First-principles data

compound & symmetry & system & method & remark & result & experimental value \\
\hline
hexagonal Y2OTe2 (11-20) surface & No. 187 & 8.0 Å film & DFT-LDA & - & electron affinity χ 3.68 eV & - \\
SiSe2 & C2/c & S substituting for Se, 1 in 24 & rev-vdW-DF2 & - & calculated largest gap near E_F 1.450 eV; calculated E_LUMO − E_HOMO 1.450 eV & undoped SiSe2 (phase not stated): band gap 2.4 eV \\
monoclinic HfZrS4 (hafnium zirconium sulfide) & No. 7 & - & GGA-PBEsol & - & density 5.710 g/cm^3; avg. NN distance r_NN 2.510 Å; a 6.081 Å; cell length b 5.995 Å; lattice constant c 6.348 Å; ∠(a, c) of the conventional cell 90.19 ° & - \\
rocksalt BaTe & No. 225 & - & HSE & - & calculated E_gap 2.27 eV & - \\
cubic Co-Fe compound CoFe & No. 221 & - & GGA-PBEsol & - & average volume per atom 10.9 Å3/atom & volume 11.66 Å³/atom (diffraction) \\
hexagonal WSiC2 & No. 186 & - & PET-OMAD-S (machine-learned potential) & - & G_VRH 77.20 GPa; Hill-averaged Young's modulus 207.8 GPa; elastic tensor component C11 338.8 GPa; elastic tensor component C12 149.2 GPa; elastic tensor component C13 153.5 GPa; elastic tensor component C33 453.4 GPa & - \\
monoclinic WMo3S5Se3 & No. 8 & neutral sulfur vacancy defect (site 2 of 5), 24-atom cell, from the pure elements & rev-vdW-DF2 & doubtful: it includes the strain energy of another functional's geometry & E_f 3.46 eV & - \\
triclinic BPSO3 & No. 1 & - & MACE-MPA-0 (machine-learned potential) & - & G_VRH 50.53 GPa; Hill-averaged Young's modulus 112.9 GPa; maximum zone-centre phonon frequency ω_max of the modelled cell 1022 cm⁻¹; mixing energy relative to BPO4 and BPS4 in the I-4 structure 102.5 meV per atom; VRH Poisson's ratio 0.117; longitudinal wave speed c_L in a polycrystal 6.781 km s⁻¹ & - \\
cubic CoS2 (cobalt sulfide) & No. 205 & neutral nitrogen at an interstitial site, 24-atom cell & GGA-PBEsol & - & average DOS within approximately ±0.4 eV of the Fermi level 0.653 states/eV per atom; net spin magnetisation per cell 0.000 μ_B; max. atomic spin moment m_s 0.000 μ_B & - \\
Sn2Se3S & - & vanadium substituting for tin (next to 6 Se) in a sheet, 1 in 12 & GGA-PBE & - & WF 6.00 eV & - \\
trigonal Ru-Pt-Ni compound Ru2PtNi (11-20) surface & No. 156 & 5.4 Å film & GGA-PBEsol & - & avg. NN distance r_NN 2.477 Å; slab thickness d between the centres of the outermost atoms 4.034 Å; minimum distance between any two atoms 2.421 Å & - \\
hexagonal NbB2 & - & zirconium substituting for niobium, 1 in 8 & r²SCAN & - & average DOS within approximately ±0.4 eV of the Fermi level 0.312 states/eV per atom & - \\
rhombohedral Sn2SbCl (11-20) surface & No. 166 & 4.5 Å film & WC & - & E_surf 0.34 J/m^2 & - \\
hexagonal LuS (lutetium sulfide) & No. 194 & - & GGA-PBEsol & - & a 3.605 Å; lattice constant c 6.789 Å; density 8.996 g/cm^3; avg. NN distance r_NN 2.686 Å; minimum distance between any two atoms 2.686 Å & - \\
rhombohedral KNaI2 (potassium sodium iodide) & No. 166 & (11-20) slab, 7.1 Å film & r²SCAN & doubtful: it includes the strain energy of another functional's geometry & E_surf 0.21 J/m^2 & - \\
GeSi11 & P3m1 & - & GGA-PBE & - & a 3.873 Å; lattice constant c 19.18 Å & - \\
rhombohedral Li3AgPCl (11-20) surface & No. 160 & 14.2 Å film & r²SCAN & - & calculated E_gap 1.84 eV & - \\
Al4Te2SeS & P3m1 & neutral Al vacancy (site 1 of 4), 32-atom cell & DFT-LDA & doubtful & net spin magnetisation per cell 0.461 μ_B; max. atomic spin moment m_s 0.168 μ_B & - \\
γ-HMnO2 & - & neutral hydrogen vacancy defect, 32-atom cell & r²SCAN & - & mean radial shift ⟨Δr⟩ of the defect's first neighbours (negative if inward) 0.186 Å; greatest distance moved by any host atom 0.297 Å & - \\
orthorhombic Ru5Si3 (ruthenium silicide) & No. 55 & (100) slab, 13.0 Å film & DFT-LDA & - & WF 4.81 eV & - \\
Al5InTeSe3S2 & - & sheet & r2SCAN+D4 & doubtful & electron affinity χ 3.66 eV & - \\
tetragonal Fe2As & P4/nmm & (100) surface, 7.3 Å film & r2SCAN+rVV10 & - & calculated E_gap 0.00 eV & bulk Fe2As (P4/nmm): band gap 0 eV (metallic, no gap) \\
hexagonal WMo3S8 (tungsten molybdenum sulfide) & No. 187 & neutral native tungsten interstitial, 48-atom cell & optB86b-vdW & doubtful: the moment doesn't fit the electron count, so bands are partly filled on this k-mesh & calculated E_LUMO − E_HOMO 0.000 eV & - \\
Hf3S4Se2 & - & neutral sulfur vacancy defect (site 2 of 2) in a sheet, 27-atom cell & HSE & - & electron affinity χ 4.59 eV & - \\
YNbO4 & P2/c & neutral Y vacancy, 24-atom cell, from the pure elements & r²SCAN & doubtful: it includes the strain energy of another functional's geometry & E_f 15.63 eV & - \\
orthorhombic Fe-Co compound Fe3Co & No. 71 & - & r²SCAN & - & net spin moment 2.43 Bohr magnetons per atom & Fe0.75Co0.25 (alloy, Im-3m): saturation moment per atom 2.45 μB (magnetization) \\
SnMoSeS3 & Pm & - & PBE+D3(BJ) & - & density 5.248 g/cm^3; avg. NN distance r_NN 2.504 Å; a 6.102 Å; cell length b 3.469 Å; lattice constant c 11.84 Å; ∠(a, c) of the conventional cell 100.1 ° & - \\
cubic Mo3Sb7 (molybdenum antimonide) & No. 229 & arsenic substituting for antimony (7-fold site), 1 in 28 & GGA-PBE & - & substitutional energy -0.11 eV & - \\
orthorhombic In2BrI & No. 38 & two-dimensional crystal, 1 layer & HSE06@PBE & doubtful & ionization energy 5.02 eV & - \\
anatase-type ZrO2 (110) surface & - & 7.1 Å film & DFT-LDA & - & ionization energy 6.18 eV & - \\
MnP-type PtSi (001) surface & - & 6.0 Å film & GGA-PBE & - & WF 4.70 eV & PtSi (Pnma): work function 5.4 eV (approximate mid-value of reported values) \\
rhombohedral CaMg3O8 (calcium magnesium oxide) & No. 148 & - & HSE06@PBE & - & calculated largest gap near E_F 5.621 eV; calculated E_LUMO − E_HOMO 5.621 eV & - \\